Simulation summary

compound, space group, case, method, remark, result, experimental value
Zr2AgAuZn2, P-6m2, at 7.5 GPa, DFT-r2SCAN, -, lattice constant a 4.485 Å; lattice constant c 5.771 Å; density 10.21 g/cm³; mean distance to the nearest neighbour 2.679 Å; shortest distance from Ag to its first shell of neighbours 2.589 Å; longest distance from Ag to its first shell of neighbours 2.970 Å, -
ordered Sr₀.₅Ca₀.₅Si₂, P3̄m1, -, DFT-r2SCAN, -, lattice constant a 3.928 Å; lattice constant c 10.08 Å; density 2.959 g/cm³; mean distance to the nearest neighbour 2.640 Å, -
Pb₂CdS₃, Immm, -, DFT-r2SCAN, -, lattice constant a 4.054 Å; lattice constant b 5.894 Å; lattice constant c 12.32 Å; density 7.030 g/cm³; mean distance to the nearest neighbour 2.803 Å; mean distance from S to its 6 nearest neighbours 2.910 Å, -
HgGa₄Sb₄Te, R3m, -, DFT-r2SCAN, -, lattice constant a 4.377 Å; lattice constant c 54.29 Å; density 6.052 g/cm³; mean distance to the nearest neighbour 2.664 Å, -
K₂AgSb, Cmcm, under uniaxial strain of -0.75% in the [100] direction, DFT-r2SCAN, -, lattice constant a 10.41 Å; lattice constant b 8.346 Å; lattice constant c 6.273 Å; density 3.752 g/cm³; mean distance to the nearest neighbour 3.129 Å; shortest distance from Sb to its first shell of neighbours 2.703 Å, -
ordered In₀.₂Ga₀.₈P₀.₆Sb₀.₄, R3m, -, DFT-r2SCAN, -, lattice constant a 4.116 Å; lattice constant c 50.51 Å; density 4.908 g/cm³; mean distance to the nearest neighbour 2.465 Å; shortest distance from Sb to its first shell of neighbours 2.574 Å; longest distance from Sb to its first shell of neighbours 2.654 Å, -
magnesium oxide, Fm3̄m, -, DFT-r2SCAN, -, lattice constant a 4.204 Å; density 3.602 g/cm³; mean distance to the nearest neighbour 2.102 Å; shortest distance from O to its first shell of neighbours 2.102 Å; longest distance from O to its first shell of neighbours 2.102 Å, "a = 4.2 Å (fcc), density 3.6 g/cm³ (periclase, cubic)"
Zn₂PBr, I4̄2d, under uniaxial strain of -1.5% in the [001] direction, DFT-r2SCAN, -, lattice constant a 5.742 Å; lattice constant c 11.34 Å; density 4.295 g/cm³; mean distance to the nearest neighbour 2.384 Å; shortest distance from P to its first shell of neighbours 2.271 Å; longest distance from P to its first shell of neighbours 2.271 Å, -
AgIn2PSe2, I-4m2, +1% biaxial strain in the (001) plane, DFT-HSE06, -, lattice constant a 4.246 Å; lattice constant c 18.36 Å; density 5.281 g/cm³; mean distance to the nearest neighbour 2.600 Å; shortest distance from P to its first shell of neighbours 2.564 Å; longest distance from P to its first shell of neighbours 2.564 Å, -
CdZn3O4, P-4m2, -, DFT-HSE06, -, lattice constant a 3.305 Å; lattice constant c 9.454 Å; density 5.991 g/cm³; mean distance to the nearest neighbour 2.010 Å; shortest distance from Zn to its first shell of neighbours 1.986 Å; longest distance from Zn to its first shell of neighbours 1.988 Å, -
CsNaPH, P3m1, at 1 GPa, DFT-r2SCAN, -, lattice constant a 5.043 Å; lattice constant c 4.729 Å; density 2.996 g/cm³; mean distance to the nearest neighbour 2.212 Å; shortest distance from H to its first shell of neighbours 1.438 Å; longest distance from H to its first shell of neighbours 1.438 Å, -
2H-gallium arsenide, -, "biaxial ε_∥ = -1%, (112̄0) plane", DFT-r2SCAN, -, lattice constant a 3.969 Å; lattice constant c 6.523 Å; density 5.356 g/cm³; mean distance to the nearest neighbour 2.435 Å; shortest distance from As to its first shell of neighbours 2.435 Å; longest distance from As to its first shell of neighbours 2.445 Å, "unstrained GaAs (F-43m): density 5.32 g/cm³ (semi-insulating); unstrained GaAs (P63mc): a = 3.989, c = 6.564 Å (powder)"
CrCoPt₂, P4/mmm, -, DFT-r2SCAN, doubtful, lattice constant a 3.910 Å; lattice constant c 3.675 Å, "a = 3.819, c = 3.746 Å (diffraction)"
SnGeSi₄, P3m1, pressurized to 4 GPa, DFT-r2SCAN, -, lattice constant a 3.940 Å; lattice constant c 9.704 Å; density 3.865 g/cm³; mean distance to the nearest neighbour 2.376 Å; shortest distance from Si to its first shell of neighbours 2.310 Å; longest distance from Si to its first shell of neighbours 2.549 Å, -
BaLaPd₂, P4/mmm, -, DFT-r2SCAN, -, lattice constant a 3.770 Å; lattice constant c 7.591 Å; density 7.525 g/cm³; mean distance to the nearest neighbour 3.179 Å, -
calcium thiosilicate, Ama2, -, DFT-r2SCAN, -, lattice constant a 9.448 Å; lattice constant b 9.845 Å; lattice constant c 6.836 Å; density 2.470 g/cm³; mean distance to the nearest neighbour 2.310 Å; mean distance from S to its nearest neighbour 2.131 Å, -
manganese metasilicate, R3̄, "biaxial ε_∥ = -0.8%, (0001) plane", DFT-HSE06, -, lattice constant a 4.741 Å; lattice constant c 14.41 Å; density 4.654 g/cm³; mean distance to the nearest neighbour 1.823 Å; shortest distance from O to its first shell of neighbours 1.765 Å; longest distance from O to its first shell of neighbours 2.054 Å, "unstrained MnSiO3 (rhodonite, P-1): density 3.6 g/cm³ (specific gravity, natural gem mineral)"
MgHg5S2Te4, P3m1, at 6 GPa, DFT-r2SCAN, -, lattice constant a 4.317 Å; lattice constant c 21.28 Å; density 7.742 g/cm³; mean distance to the nearest neighbour 2.591 Å; mean distance from the Hg site to its 4 nearest neighbours 2.667 Å, -
ordered Cd₀.₂₅Zn₀.₇₅S₀.₇₅Te₀.₂₅, P3m1, under uniaxial strain of -0.75% in the [11̄00] direction, DFT-HSE06, -, lattice constant a 4.025 Å; lattice constant c 13.30 Å; density 4.713 g/cm³; mean distance to the nearest neighbour 2.412 Å; shortest distance from S to its first shell of neighbours 2.330 Å; longest distance from S to its first shell of neighbours 2.546 Å, -
Nb3Sb, Pm-3n, -, DFT-r2SCAN, -, lattice constant a 5.278 Å; density 9.046 g/cm³; mean distance to the nearest neighbour 2.717 Å; mean distance from Sb to its 12 nearest neighbours 2.950 Å, "a = 5.264 Å (β-W), density 9.126 g/cm³ (β-W)"
SrMn₂Sb₂, P3̄m1, "biaxial ε_∥ = -2%, (0001) plane", DFT-PBEsol, not the ground state, lattice constant a 4.174 Å; lattice constant c 8.023 Å; density 6.050 g/cm³; mean distance to the nearest neighbour 2.737 Å; shortest distance from Sr to its first shell of neighbours 3.265 Å; longest distance from Sr to its first shell of neighbours 3.265 Å, "unstrained SrMn2Sb2 (trigonal CaAl2Si2-type, P-3m1): a = 4.589, c = 7.753 Å (300 K, hexagonal setting, powder XRD)"
ordered Sc₀.₅In₀.₅N, I4₁/amd, pressurized to 5 GPa, DFT-r2SCAN, -, lattice constant a 4.566 Å; lattice constant c 9.069 Å; density 6.596 g/cm³; mean distance to the nearest neighbour 2.232 Å; shortest distance from In to its first shell of neighbours 2.284 Å; longest distance from In to its first shell of neighbours 2.320 Å, -
NiCN2, P-6m2, at 8 GPa, DFT-PBEsol, -, lattice constant a 2.946 Å; lattice constant c 9.117 Å; density 4.785 g/cm³; mean distance to the nearest neighbour 1.427 Å; shortest distance from C to its first shell of neighbours 1.238 Å; longest distance from C to its first shell of neighbours 1.238 Å, -
Pb₂TiSnO₆, P4mm, -, DFT-r2SCAN, -, lattice constant a 4.000 Å; lattice constant c 8.187 Å; density 8.582 g/cm³; mean distance to the nearest neighbour 2.080 Å, -